crystal	symmetry	case	functional	remark	result	expt.
LaY2NbO7	Cmcm, No. 63	-	PBE	doubtful	effective mass of electrons 1.61 m_0	-
Ta3NbO10	Amm2	neutral Ta vacancy (site 3 of 3), 28-atom cell	PBEsol	-	total magnetization of the cell 5 μB	-
AlGa2SbAs2	P3m1, No. 156	-	optB88-vdW	doubtful: it includes the strain energy of another functional's geometry	mixing energy relative to Ga3SbAs2 and Al3SbAs2 in the P3m1 structure -3.223 meV/atom	-
ZrPtSi	Pnma	(001) surface, 7.5 Å film	rev-vdW-DF2	doubtful: it includes the strain energy of another functional's geometry	surface energy σ 2.52 J m⁻²	-
ordered In0.25Ga0.75P	R3m, No. 160	S_P defect (site 2 of 4), 1/16 substitution	PBE	-	substitution energy E_sub 0.40 eV	-
2H-WSe2	P63/mmc, No. 194	neutral W_Se defect, 24-atom host supercell	B3LYP	doubtful	total magnetization of the cell 0.500 μB; max. atomic spin moment ms 0.504 μB	-
Ca3Ag3P2As	P-62m	-	PET-MAD-S 1.6 (machine-learned potential)	without LO-TO splitting	maximum zone-center phonon frequency (no LO-TO splitting) 259 cm^-1	-
CsCdBr3	P63/mmc	(10-10) surface, 13.2 Å film	HSE06@PBE	-	electron affinity χ 2.36 eV	-
Co4NiSi10	P-1	neutral Ni-on-Co antisite (site 2 of 2), 30-atom cell	PBE	-	mean radial shift ⟨Δr⟩ of the defect's first neighbours (negative if inward) 0.025 Å; displacement d_max of the most displaced host atom 0.030 Å	-
HfTaC2	R-3m, No. 166	-	r2SCAN+SOC	-	theoretical band gap Eg 0.00 eV	-
InGaNAs	R3m	(11-20) surface, 7.4 Å film	PET-OMat-S (machine-learned potential)	doubtful: the cell's symmetry or starting geometry may have kept it from a lower structure	surface energy σ -0.04 J m⁻²	-
NaLaO2	-	(110) film, approximately 8 Å thick, with Lu on the outermost La sites	PBE	-	mean distance to the closest neighbouring atom 2.233 Å; out-of-plane distance between the outermost atoms 6.629 Å; shortest interatomic distance between a substituted site and the remainder of the film 2.104 Å	-
WMo3SeSTe6	Pm, No. 6	-	SCAN	doubtful: it includes the strain energy of another functional's geometry	mixing energy relative to WMo3Se2Te6 and WMo3S2Te6 in the Pm structure -0.695 meV/atom	-
GaSb	-	-	PBE	doubtful	single-crystal elastic constant C11 68.17 GPa; single-crystal elastic constant C12 34.22 GPa	C11 = 88.39 GPa (298 K, ultrasonic wave velocities), C12 = 40.3 GPa (cubic)
HfSSe	P3m1, No. 156	Br_S defect, 1/9 substitution	RPBE	-	theoretical widest band gap in the vicinity of the Fermi level 0.805 eV; theoretical energy gap between occupied and unoccupied states 0.000 eV	-
corundum-type In2O3	-	(0001) slab, 4.9 Å thin film	HSE06@PBE	-	electron affinity χ 4.12 eV	In2O3 (Ia-3): electron affinity = 4.45 eV